Calculated properties

According to DFT-LDA, ScRh2CuB (scandium rhodium copper boride) in P4/mmm has a calculated electronic band gap of 0.0 eV.
At the r2SCAN meta-GGA level, ordered LaAs0.8P0.2 in I4/mmm shows an average volume per atom of 29 A^3/atom.
According to MACE-MPA-0 (machine-learned potential), Cs2CuAsCl6 in Fm-3m (remark: doubtful: it relaxed to a cell whose proportions differ from the given one's by over 8%) has an average volume per atom of 28 A^3/atom.
According to PET-MAD-S 1.6 (machine-learned potential), Au2SnBi intermetallic in Pmmn has an average volume per atom of 24 A^3/atom.
At the PET-MAD-S 1.6+D3(BJ) (machine-learned potential) level, Hg2SnSiP4 in Ama2 shows a modulus of rigidity (Hill average) of 31.84 GPa, a modulus of elasticity (Hill average) of 83.17 GPa, a maximum zone-centre phonon frequency ω_max of the modelled cell of 502.6 1/cm, an energy relative to the I-4 ordering of 32.46 meV/atom, a νH of 0.306 and a longitudinal wave velocity of the polycrystalline aggregate of 4.327 km s⁻¹.
According to r2SCAN meta-GGA, ZrVMoN3 (zirconium vanadium molybdenum nitride) in I4mm (fixed ZrTiMoN3 cell) (remark: doubtful: the cells may be in different spin or electronic states, so their differences needn't come from the stated change) has a net magnetization of 0.1 μB per atom.
At the HISS level, Sc4IrCu3 intermetallic in I4/mmm (I4/mmm ordering, 42% unlike pairs) (remark: doubtful: it includes the strain energy of another functional's geometry) shows an energy relative to the P4/mmm ordering of -4.502 meV/atom.
At the r2SCAN meta-GGA level, BaAg2Si (barium silver silicide) in R3m shows a formation enthalpy of -0.2 eV/atom.
According to HISS, MgS in R3m has an average volume per atom of 23 A^3/atom. When MgS (Fm-3m) is measured, the volume is 17.61 Å³/atom (diffraction).
According to BEEF-vdW, Sc2O3 in Pbca has a calculated electronic band gap of 4.0 eV. Experimentally, Sc2O3 (cubic, Ia-3) has a band gap of 6.0 eV.
According to PET-OMAD-S+D3(BJ) (machine-learned potential), Sr3Ca3As4Bi2 in P-62m (remark: without LO-TO splitting) has a highest Γ-point phonon frequency of 230 1/cm.
At the r2SCAN meta-GGA level, MnPdP in P-62m (spins 120° order) shows a mean density of states in a window of roughly ±0.2 eV centred on EF of 0.428 states/eV per atom and a maximum site-projected spin moment of 3.906 Bohr magnetons.
According to SevenNet-0 (machine-learned potential), Co8Fe4GaSi3 in Pm-3m has a formation enthalpy of -0.4 eV/atom.
According to r2SCAN meta-GGA, Sr6IrO in P-31m (on the lattice of Ba6IrO) has a calculated electronic band gap of 0.0 eV.
According to DD-r2SCANH, rock-salt TlCl in Fm-3m (-1% biaxial strain in the (110) plane) has a calculated electronic band gap of 3.5 eV. In experiments on unstrained TlCl (Pm-3m), the band gap is 3.2 eV (single crystal, luminescence excitation spectra).
According to HSE06 hybrid DFT, Cu4MnTe3Se in Cm has a maximum site-projected spin moment of 4.149 Bohr magnetons.